First-principles data

* orthorhombic B4NiZr (space group No. 65): TASK density of states within about 0.4 eV of the Fermi level 0.276 states/eV per atom
* cubic Al2RhRu (110) surface (space group No. 225), film 10.5 angstroms in thickness: PBEsol surface energy 2.50 J/m2
* rhombohedral AsBi2Te (space group No. 166): PBEsol (remark: without LO-TO splitting) highest zone-center phonon 138 cm-1
* Ti4Si2CN (space group P-3m1), Ge substituting for Si, 1 in 8: MS-B86bl (remark: doubtful: it includes the strain energy of another functional's geometry) substitution energy -0.12 eV
* hexagonal quicklime (0001) surface (space group No. 194), film 9.5 angstroms in thickness: HSE06 electron affinity 1.00 eV [measured: CaO (Fm-3m): electron affinity = 1 eV]
* cubic Al12W (space group No. 204): rev-vdW-DF2 (remark: doubtful) density of states within about 0.4 eV of the Fermi level 0.319 states/eV per atom
* triclinic FLiNiO4S (space group No. 2), neutral missing sulfur atom (V_S), 32 atoms/cell: HSE06 theoretical widest gap near the Fermi level 3.288 eV, theoretical gap between filled and empty levels 3.288 eV, net spin moment of the cell 0.000 μB, largest spin moment on one atom 1.787 μB
* tetragonal AgCuSr (100) surface (space group No. 119), film 6.4 angstroms in thickness: HSE06 density of states within about 0.2 eV of the Fermi level 0.383 states/eV per atom
* monoclinic As2BiSbSe2Te4 (space group No. 6): MACE-MPA-0 (machine-learned potential) (remark: doubtful: it includes the strain energy of another functional's geometry) energy of mixing from Bi3SbSe2Te4 and As3SbSe2Te4 in the R3m structure 11.95 meV/atom
* CaGe3S4 (space group Pm): rVV10 formation energy -0.89 eV/atom
* ScGeTe (space group P4/nmm), (100) surface, 17.2 Å film: PBEsol surface energy 1.08 J/m2
* La2RhGa (space group P21/m), (010) surface, 5.9 Å film: PBEsol theoretical band gap 0.00 eV
* tetragonal tungsten(VI) oxide (space group No. 113), lithium substitutional on tungsten (Li_W), 1/8 substitution: optB88-vdW (remark: doubtful: it includes the strain energy of another functional's geometry) substitution energy 8.12 eV
* MgI2 (space group R-3m), sheet, 2 layers: HSE06+D3 ionization potential 7.07 eV
* In2Ga6P3As5 (space group P1), neutral In-on-Ga antisite (site 3 of 6), 32-atom cell, from the pure elements: SevenNet-l3i5 (machine-learned potential) formation energy 0.35 eV
* cubic O3Po2S (space group No. 224): r²SCAN volume 16.4 Å³/atom
* Heusler AlPd2Ti (110) surface, film 10.9 angstroms in thickness: r2SCAN+SOC (remark: doubtful: it includes the strain energy of another functional's geometry) surface energy 1.59 J/m2
* monoclinic ordered HfSe0.5S0.5Te (space group No. 12): PET-MAD-S 1.6 (machine-learned potential) (remark: doubtful: it includes the strain energy of another functional's geometry) energy of mixing from HfSTe and HfSeTe in the P2/m structure 2.392 meV/atom
* monoclinic In2SSe2 (space group No. 12), freestanding sheet, number of layers: 1: LDA electron effective mass 0.20 m_e
* orthorhombic N2OTaY (110) surface (space group No. 26), film 12.5 angstroms in thickness: HSE06 theoretical band gap 3.52 eV [measured: bulk N2OTaY (alloy, Pnma): band gap = 2.1 eV (diffuse reflectance)]
* Ru2Al3 (space group I4/mmm), Co substituting for Ru, 1 in 10: HSE06 substitution energy 1.20 eV
* orthorhombic ordered Cd0.75Hg0.25Te (space group No. 38), selenium substitutional on tellurium (Se_Te) (next to 4 Cd), 1/16 substitution: mBEEF (remark: doubtful: it includes the strain energy of another functional's geometry) substitution energy -0.20 eV
* MnP-type RhSb (001) surface, film 9.5 angstroms in thickness: HSEsol theoretical band gap 0.00 eV
* tetragonal CoMn4Ni15 (space group No. 123): PET-OMat-S (machine-learned potential) elastic constant C44 131.0 GPa, Poisson's ratio (Hill average) 0.284
* tetragonal B2Mn3 (space group No. 127), neutral missing boron atom (V_B), 40 atoms/cell: HSE06 (remark: doubtful) net spin moment of the cell 69.67 μB
* Hf3Ti7Ga3Sb3 (space group P-62m), In substituting for Sb, 1 in 6: MACE-MPA-0 (machine-learned potential) substitution energy 1.41 eV
* orthorhombic Pb3Se5Sn2 (space group No. 71): r2SCAN+rVV10 formation energy -0.58 eV/atom
* CsMnTe2 (space group P-1), neutral Li interstitial, 32-atom cell: r2SCAN+rVV10 (remark: doubtful) net spin moment of the cell 0.327 μB, largest spin moment on one atom 4.281 μB
* triclinic HfN3Ti2 (space group No. 2), neutral missing nitrogen atom (V_N) (site 2 of 4), 24 atoms/cell: HSE06 density of states within about 0.4 eV of the Fermi level 0.313 states/eV per atom
* tetragonal CrV5W2 (100) surface (space group No. 139), film 10.6 angstroms in thickness: r²SCAN work function 4.88 eV
* orthorhombic BNZr2 (001) surface (space group No. 63), film 8.0 angstroms in thickness: r2SCAN+SOC work function 3.17 eV
* tetragonal GePdPt (100) surface (space group No. 119), film 4.0 angstroms in thickness: rVV10 (remark: doubtful: it includes the strain energy of another functional's geometry) surface energy 1.29 J/m2